Calculated properties

When tetragonal LiMn₂O₄ is calculated with r2SCAN, the V/N is 9.8 A^3/atom. In experiments on LiMn2O4 (Fd-3m), the volume is 9.99 Å³/atom (diffraction). When LiZrSb in P4/nmm is calculated with r2SCAN, the formation energy from the elements is -0.74 eV per atom. We ran r2SCAN on a neutral O vacancy in ScTiO in P4/nmm (O-rich) and found that its energy of formation is 6.51 eV. When the (100) surface of Fe7Co4Ga in P4/mmm is calculated with r2SCAN, the surface energy per unit area is 2.51 J m⁻². When Lu3Ru2Cd in P4/mmm is calculated with r2SCAN+rVV10, the G is 48 GPa and the Young modulus is 124 GPa. We ran r2SCAN+rVV10 on triclinic MnSb₃C₈N₈H₂₀F₂₄ in P1 and found that its formation energy from the elements is -1.24 eV per atom. When La5Al9 in R-3m is calculated with r2SCAN, the V/N is 23.6 A^3/atom. We ran r2SCAN+rVV10 on the (20-1) surface of Bi2AsS2 in C2/m and found that its E_vac − E_CBM (semilocal DFT) is 3.79 eV and its semilocal ionization energy is 4.19 eV. We ran r2SCAN on orthorhombic ThNiSi₂ in Cmcm and found that its V/N is 17.3 A^3/atom. When monoclinic ordered Mg₀.₅₆₂₅Hg₀.₄₃₇₅O in C2/m (no spin) is calculated with B3LYP, the calculated smallest direct band-gap energy Eg,dir is 3.79 eV and the density ρ is 7.11 g/cm³. We ran r2SCAN on triclinic FeSc₂₄Se₂₃S₂₄ in P1 and found that its V/N is 21.2 A^3/atom. When a hexagonal GdMgIn(11-21) slab in P-62m is calculated with r2SCAN+rVV10, the surface energy per unit area is 1.16 J m⁻². When monoclinic HfO₂ (start: r²SCAN) is calculated with G0W0@r2SCAN, the minimum direct G0W0 band gap (r2SCAN starting point) is 6.31 eV and the G₀W₀/r²SCAN gap difference Eg(direct) − Eg(fundamental) is 0.07 eV. In experiments on it, the smallest direct gap is 5.61 eV (monoclinic, powder, 300 K, diffuse reflectance). When hexagonal AgCuAl₂O₄ in P-6m2 is calculated with r2SCAN, the vertical energy gap from the conduction band edge to the next band up is 2.15 eV, the minimum splitting between the top two valence bands near the VBM is 0.96 eV, the hole effective mass in the lightest direction is 2.34 m0, the abs(Ev↑ − Ev↓) is 0.00 eV and the separation ΔE between the top valence band and the next lower band at the hole band edge is 1.00 eV. When orthorhombic WIr₂ in Pnma is calculated with r2SCAN, the G is 209 GPa and the Young modulus is 528 GPa. We ran r2SCAN on a cubic Pt₆CuGa(111) slab in Fm-3m and found that its surface energy per unit area is 1.54 J m⁻². When Zn₂SiO₄-II is calculated with an optimally tuned hybrid (PBE-based), the tuned percentage of short-range HF exchange is 32.1 % and the Wannier spread Ω of the orbital used for tuning is 0.86 Å². When defect chalcopyrite ZnAl₂Te₄ is calculated with the study of doping limits (r2SCAN+rVV10, against HSE06's band edges), the upper limit of the Fermi level under n-type doping, measured down from the CBM is 0.59 eV and the p-type doping limit above the VBM is 0.50 eV. We ran r2SCAN on Sc4AgCd3 in P4/mmm and found that its average vacancy-set energy is 1.34 eV. We ran HSE06+D3 on monoclinic SbTe₁₆Se₇O₅₆ in Cm and found that its magnetic moment is 0.00 Bohr magnetons per atom. We ran r2SCAN on orthorhombic Ba₂GeO₄ in Pna2₁ and found that its V/N is 17.0 A^3/atom. We ran DD-r2SCANH on triclinic CNSOF₅ in P-1 and found that its DD-r²SCANH Eg(min. direct) − Eg(fundamental) is 0.12 eV. We ran r2SCAN+rVV10 on a native arsenic interstitial (Asᵢ) in monoclinic Ge₂AsTe₆ in C2/c and found that its binding energy Eb of one inserted As atom is -0.33 eV, its partial atomic volume of a single added As atom is 67.6 Å^3 and its Δμ_tot of the cell upon incorporation of a single As atom is 0.00 Bohr magnetons. When monoclinic ordered RhSn₀.₅Ge₀.₅ in P2₁/c is calculated with r2SCAN, the bulk modulus B is 153 GPa.